Computed values

compound & symmetry & case & experimental value & theory & average volume per atom [A^3/atom] \\
\hline
Co2PdPtNi2 & No. 156 & SL with (m, n) = (2, 2) & - & EAM (force field) & 12.4 \\
HfTiWMoSi4 & No. 25 & SL with (m, n) = (1, 1) & - & PET-MAD-S 1.6 (machine-learned potential) & 15.4 \\
HfZrCN & No. 12 & SL with (m, n) = (1, 1) & - & PET-OMAD-S (machine-learned potential) & 12.0 \\
SnPbSi2CGe3 & No. 6 & SL with (m, n) = (2, 2) & - & SCAN & 22.7 \\
InAlP2 & No. 26 & - & - & PBEsol & 22.7 \\
AgPt & No. 156 & SL with (m, n) = (4, 4) & - & PBE & 16.5 \\
InScGaAlO6 & No. 146 & SL with (m, n) = (2, 2) & - & LDA & 10.4 \\
Zr4S4SeTe3 & Cm & - & - & SevenNet-0 (machine-learned potential) & 27.2 \\
AgPtCuAl & No. 123 & SL with (m, n) = (1, 1) & - & LDA & 13.8 \\
CoIrNi2Cu4 & Pc & 2 + 2 superlattice & - & PBE & 12.0 \\
TaZrNbN3 & No. 156 & - & - & PET-OMat-S (machine-learned potential) & 11.3 \\
Ta2AsP & Imm2 & - & - & PET-OMat-S (machine-learned potential) & 16.7 \\
wurtzite HgSe & - & - & HgSe (F-43m): volume = 28.07 Å³/atom (diffraction) & PET-OMAD-S+D3(BJ) (machine-learned potential) & 27.9 \\
Na2BiSbS3Se & No. 44 & SL with (m, n) = (1, 1) & - & PET-OMAD-S (machine-learned potential) & 23.1 \\
In2AlGaAs4 & No. 6 & SL with (m, n) = (3, 3) & - & PBEsol & 25.3 \\
K2TlInO2Se2 & No. 25 & SL with (m, n) = (1, 1) & - & SevenNet-0 (machine-learned potential) & 27.7 \\